First-principles data

FrInO2 (I-42d), uniaxial strain ∥ [100]: +1%; DFT-PBEsol; volume: 21.3 Å³/atom
Hf3TaPd2Sb6 (Fmm2); DFT-PBEsol; heat of formation: -0.44 eV atom⁻¹
ZrNb3C3 (R3m), under 3 GPa; optB86b-vdW; theoretical E_gap: 0.00 eV
Ga2Te5 (I4/m), [001], [110] shear strain component = +1.2%; DFT-PBEsol (remark: doubtful); static relative permittivity: 25.3
PdSn2 (Pnnm); MACE-MPA-0 (machine-learned potential); Voigt–Reuss–Hill shear modulus: 17.57 GPa; Young's modulus (Voigt–Reuss–Hill average): 48.53 GPa; Poisson's ratio νH in the Hill approximation: 0.381; longitudinal sound velocity vl (polycrystalline): 3.335 km s⁻¹; transverse acoustic velocity vT in polycrystalline form: 1.462 km s⁻¹; elastic Debye temperature θD: 172.4 K; vs observed: PdSn2 (tetragonal, I41/acd): Debye temperature = 172.2 K (calorimetric, low-temperature heat capacity)
HfTaO4 (I41md); PET-OMat-S (machine-learned potential); second-order elastic constant C44: 87.98 GPa; Poisson's ratio νH in the Hill approximation: 0.328; longitudinal sound velocity vl (polycrystalline): 6.027 km s⁻¹; transverse acoustic velocity vT in polycrystalline form: 3.047 km s⁻¹; elastic Debye temperature θD: 439.7 K
TeOBr2I2 (C2/m); rVV10; Voigt–Reuss–Hill shear modulus: 13.14 GPa; Young's modulus (Voigt–Reuss–Hill average): 33.53 GPa; Poisson's ratio νH in the Hill approximation: 0.276
Rb3AuCl2 (Immm); DFT-r2SCAN; directionally averaged hole effective mass (harmonic mean): 1.560 m_e
Ca2O2Cl3 (C2/m); DFT-r2SCAN; mean interatomic distance between chlorine and its 3 nearest neighbouring atoms: 2.798 angstrom
ordered Cs0.25Li0.75Cl (Cmmm); DFT-PBEsol; heat of formation: -1.74 eV atom⁻¹
KLa2NbO6 (C2/m), +1.5% biaxial strain in the (010) plane; optB88-vdW; theoretical minimum vertical band gap: 3.763 eV
RbBrF6 (R-3m), ε_biax = +3% in the (10-10) plane; DFT-PBEsol; strain energy Es: 2.175 meV atom⁻¹; mean in-plane stress σ∥ (positive = tensile): 0.631 GPa
Nd2Ni2Ga (Immm); DFT-r2SCAN; density of electronic states g(E) within roughly 0.2 eV on either side of the Fermi level: 1.077 states/eV per atom; spin polarization near the Fermi level: 35.71 %; largest local spin magnetic moment μ_spin: 3.202 Bohr magnetons
Cs4Cu4Te3Se (Cm), uniaxial strain ∥ [100]: -1.5%; TM; theoretical minimum vertical band gap: 1.545 eV
Ga3AlP2N2 (Pm); mBJ; me*: 0.26 m_e
RbKZnSn (P21/m), ε_biax = +1.2% in the (001) plane; DFT-r2SCAN; volume: 37.7 Å³/atom
BaSrLi (I4mm); PET-MAD-S 1.6 (machine-learned potential); second-order elastic constant C44: 9.85 GPa; Poisson's ratio νH in the Hill approximation: 0.196; longitudinal sound velocity vl (polycrystalline): 2.870 km s⁻¹; transverse acoustic velocity vT in polycrystalline form: 1.766 km s⁻¹; elastic Debye temperature θD: 160.7 K
CdGa2Se2Te2 (C2), on the lattice of MgGa2Se2Te2; DFT-r2SCAN; lowest zone-center optical phonon frequency (negative if imaginary): 53.09 cm^-1; ⟨ε∞⟩: 7.638; directionally averaged long-wavelength refractive index: 2.764
ordered W0.5Mo0.5S2 (P-6m2), uniaxial strain ∥ [11-20]: -1%; r2SCAN+D3(BJ); volume: 17.8 Å³/atom
MnRuNiAl (F-43m), uniaxial strain ∥ [001]: +2.25%; DFT-r2SCAN; theoretical E_gap: 0.00 eV
In2Ga2AsSb3 (Pmm2), +2% biaxial strain in the (100) plane, other dimensions held; DFT-HSE06; theoretical E_gap: 0.00 eV
PbTe (P63/mmc), +1.6% uniaxial deformation along [11-20], cell otherwise fixed; GAM (remark: without LO-TO splitting); highest Γ-point phonon frequency: 93 cm^-1; vs observed: unstrained PbTe (rocksalt, Fm-3m): highest zone-centre phonon = 31.46 cm⁻¹ (296 K, inelastic neutron scattering)
ZnCdSn3O8 (Cm); DFT-PBEsol (remark: doubtful: the cell and its end members may not have kept one structure); mixing energy relative to Cd2Sn3O8 and Zn2Sn3O8 in the C2/m structure: 7.128 meV atom⁻¹
Sn2HfSiO8 (C2/m); AM05; directionally averaged hole effective mass (harmonic mean): 1.675 m_e